First-principles data

Q: What does SCAN give for TaCrN2 in P3m1 (spins ferromagnetic) (remark: doubtful: it includes the strain energy of another functional's geometry)?
A: The ΔH_f is -0.67 eV atom⁻¹.

Q: What does PBEsol give for the yttrium gallium nitride YGaN2 in P3m1?
A: The average volume per atom is 14.6 Å³ per atom.

Q: What does MACE-MPA-0 (machine-learned potential) give for CuGaOS in P3m1?
A: The isotropic shear modulus μ (Hill approximation) is 12.04 GPa, the VRH-averaged elastic modulus E is 34.43 GPa, the second-order elastic constant C11 is 101.2 GPa, the second-order elastic constant C12 is 94.26 GPa, the second-order elastic constant C13 is 51.52 GPa and the second-order elastic constant C33 is 134.4 GPa.

Q: What does MS2 give for the lead cadmium sulfide PbCdS2 in P4/mmm?
A: The electronic DOS in a window of about ±0.2 eV centered on the Fermi energy is 0.111 states/eV per atom.

Q: What does PBE+D3 give for a sheet of LaI2 (+0.8% biaxial strain in its plane)?
A: The calculated electronic band gap is 0.00 eV.

Q: What does r²SCAN give for wurtzite MgS?
A: The average volume per atom is 22.6 Å³ per atom.
In the lab, MgS (Fm-3m) shows a volume of 17.61 Å³/atom (diffraction).

Q: What does HSE06 give for ε-FeSi in P213 (remark: doubtful: the step to a band edge, which was taken from another method's bands, may not hold here)?
A: The calculated E_g (direct) is 1.470 eV.
In experiments on it, the smallest direct gap is 0.07 eV (cubic FeSi (B20), single crystal, 7 K, spectroscopic ellipsometry).

Q: What does r²SCAN give for the scandium thallium carbide ScTl3C3 in P6_3/mmc?
A: The calculated electronic band gap is 0.00 eV.

Task: estimate the LDA result for TaNbRu2 in P4/mmm (+3% biaxial strain in the (100) plane) (remark: doubtful).
Answer: Fermi-surface average of v_F 3.668 10⁵ m/s

Q: What does PBEsol give for the Nb-Ag compound NbAg in P4/nmm ((001)-plane biaxial strain: +1%)?
A: The electronic DOS in a window of about ±0.2 eV centered on the Fermi energy is 0.790 states/eV per atom, the Fermi-surface average of v_F is 3.893 10⁵ m/s, the strain-induced change in total energy is 2.632 meV per atom and the mean in-plane stress σ_∥ (positive = tensile) is 2.365 GPa.

Q: What does r2SCAN+rVV10 give for the tungsten rhenium sulfide WReS6 in P4/m?
A: The ΔH_f is -0.30 eV atom⁻¹.

Task: estimate the PBEsol result for BaMgIrO4 in I4mm.
Answer: magnetic moment 0.12 μB per atom